Computed values

When Y$_{2}$MgAg$_{2}$ (P4/mbm) is calculated with r²SCAN, the volume per atom is 24 A^3/atom. When Rb8Ga5H15 (Fd-3) is calculated with r²SCAN, the volume per atom is 21 A^3/atom. When it is measured, the volume is 21.03 Å³/atom (298 K, diffraction). We ran r²SCAN on RbGd(SO$_{4}$)$_{2}$ (P2/c) and found that its volume per atom is 15 A^3/atom. When Cr3VTe8 (P-1) is calculated with r2SCAN+rVV10, the volume per atom is 27 A^3/atom.